At the PBEsol level, CoTi7Si8 (Pm) shows a volume of 14.1 Å³/atom.
According to PBE, PdPt4 (R-3m) has a volume of 15.5 Å³/atom.
In the lab, CdTe (F-43m) shows a volume of 34.01 Å³/atom (diffraction). According to PBEsol, cadmium telluride (P6_422) (remark: doubtful) has a volume of 30.4 Å³/atom.
At the rev-vdW-DF2 level, CdGeS2 (I4/mcm) (+2.4% equibiaxial strain in (001)) shows a volume of 27.1 Å³/atom.
According to PBE+D3(BJ), Re2Pt2S7Se (P3m1) has a volume of 17.9 Å³/atom.
According to PBEsol, GaIn3N4 (Pm) (uniaxially strained by +1.6% along [010]) has a volume of 14.5 Å³/atom.
At the SevenNet-0 (machine-learned potential) level, NbTaSi2 (R-3m) (P = 12 GPa) shows a volume of 15.5 Å³/atom.
At the PET-OMAD-S (machine-learned potential) level, ZnCs3Br5 (I4/mcm) shows a volume of 37.7 Å³/atom.
According to PBEsol, Nb2AlLiO6 (Pmm2) (P = 4 GPa) has a volume of 11.0 Å³/atom.
According to PBE, vacancy-ordered double perovskite cesium hexachloropalladate(IV) has a volume of 32.6 Å³/atom.
According to LDA, RuHfSr2O6 (I4/m) has a volume of 12.4 Å³/atom.
In the lab, RhTe (P63/mmc) shows a volume of 19.51 Å³/atom (diffraction). According to r2SCAN, NiAs-type rhodium monotelluride has a volume of 20.1 Å³/atom.
According to PBE, CrCuBa2F8 (Fmmm) (+0.75% equibiaxial strain in (100)) has a volume of 17.6 Å³/atom.
According to PET-MAD-S 1.6 (machine-learned potential), AlGa2As2Sb (Imm2) (uniaxially strained by +1.5% along [100]) has a volume of 25.1 Å³/atom.
Experimentally, unstrained K2MoCl6 (Fm-3m) has a volume of 26.55 Å³/atom (diffraction). At the PBEsol level, K2MoCl6 (Fm-3m) (+2.25% biaxial strain in the (111) plane) shows a volume of 26.0 Å³/atom.
According to PBE, Ga6AlAs3Sb4 (R3m) has a volume of 27.4 Å³/atom.